{"compound": "MgTiO3", "space_group": "C2/m", "observed": "MgTiO3 (R-3): band gap = 3.7 eV (298 K)", "method": "revPBE", "calculated smallest direct gap [eV]": 3.919}
{"compound": "19H-SiC", "system": "+0.75% equibiaxial strain in (11-20)", "observed": "unstrained SiC (3C, F-43m): smallest direct gap = 5.8 eV (X5v-X1c critical point transition, assigned with band calculation, reflectivity)", "method": "mBJ", "calculated smallest direct gap [eV]": 4.055}
{"compound": "wurtzite InAs", "space_group": "P6_3mc", "observed": "InAs (wurtzite, P63mc): band gap = 0.44 eV (nanostructure, 300 K, polarized photocurrent spectroscopy)", "method": "HSE06", "calculated smallest direct gap [eV]": 0.539}
{"compound": "MnPS3", "space_group": "C2/m", "system": "+2.25% axial strain in the [010] direction", "observed": "unstrained MnPS3 (monoclinic, C2/m): band gap = 3.0 eV", "method": "r2SCAN", "calculated smallest direct gap [eV]": 2.237}
{"compound": "HfGeO4", "space_group": "P-421m", "system": "on the lattice of HfTiO4", "method": "HSE06+D3(BJ)", "calculated smallest direct gap [eV]": 3.981}
{"compound": "In2GaScN4", "space_group": "Pm", "system": "with the lattice vectors of In2GaAlN4", "method": "LDA", "calculated smallest direct gap [eV]": 1.163}
{"compound": "KLiTa2O6", "space_group": "C2", "system": "+2% equibiaxial strain in (010)", "method": "PBE0@PBE", "calculated smallest direct gap [eV]": 6.928}
{"compound": "BaTiTe2H2", "space_group": "Pmm2", "system": "+2.25% biaxial strain in (100), no Poisson relaxation", "method": "SCAN", "calculated smallest direct gap [eV]": 0.264}
{"compound": "In2GaP3", "space_group": "I-4m2", "system": "-1% equibiaxial strain in (001)", "method": "GW (G0W0@PBE)", "calculated smallest direct gap [eV]": 1.535}
{"compound": "TiGeO4", "space_group": "Pmn21", "method": "WC", "calculated smallest direct gap [eV]": 1.624}
{"compound": "spinel MgGa2O4", "space_group": "Fd-3m", "method": "PBEsol", "calculated smallest direct gap [eV]": 3.332}
{"compound": "Ga4Te2SeS", "system": "nanosheet, ε_biax = -2.4% in plane", "method": "HSE06@PBE", "calculated smallest direct gap [eV]": 2.187}